Calculations on Mn2Co4AlGe (P4/nmm, #129) (2 + 2 superlattice) with PBEsol yield a volume of 11 Å³/atom.
With MN15-L, we obtain for NaLiTiCrSe4 (P2/m, #10) (1 + 1 superlattice) (remark: doubtful) an electronic density of states near the Fermi level (within about 0.4 eV) of 0.389 states/eV per atom, an electron spin polarization in an energy window around E_F of -36.18 % and a largest local spin magnetic moment μ_spin of 3.484 μ_B.
With r2SCAN, we obtain for Ag4Au2InSn (P3m1, #156) (1 + 1 superlattice) a mass density of 11.46 g/cm³ and a mean interatomic distance between tin and its 12 nearest neighbouring atoms of 3.083 Å.
With PBEsol, we obtain for Mg2Cd2Hg2S4TeSe (Cm, #8) (1 + 1 superlattice) a hole eff. mass (directional harmonic avg.) of 0.233 m_e.
Calculations on YLu (P-3m1, #164) (2 + 2 superlattice) with r2SCAN+SOC yield an enthalpy of formation of 0.0 eV atom⁻¹.
Measurements on Mo3Ge (Pm-3n) find a formation enthalpy of -21 kJ/mol, or -0.0544 eV/atom. With r2SCAN, we obtain for A15 Mo3Ge (Pm-3n, #223) an enthalpy of formation of -0.2 eV atom⁻¹.
Calculations on Y4PTeSe2 (P2/m, #10) with r2SCAN yield an electronic density of states near the Fermi level (within about 0.4 eV) of 0.374 states/eV per atom.
With PBEsol, we obtain for ZrTiPt2Ni2Cd2 (P-4m2) (1 + 1 superlattice) an enthalpy of formation of -0.5 eV atom⁻¹.
With SevenNet-0 (machine-learned potential), we obtain for Co2NiCuAl4 (Pmm2) a volume of 12 Å³/atom.
With r2SCAN, we obtain for ScZrN2 (P4/mmm, #123) an enthalpy of formation of -2.2 eV atom⁻¹.
In the lab, Zr0.5Ti0.5Se2 (P2/m) shows a volume of 23.13 Å³/atom (diffraction). Calculations on ordered Zr0.5Ti0.5Se2 (P2/m, #10) with rev-vdW-DF2 yield a volume of 23 Å³/atom.
Calculations on WB2 (R-3m) with RPA@r2SCAN yield an enthalpy of formation of -0.3 eV atom⁻¹.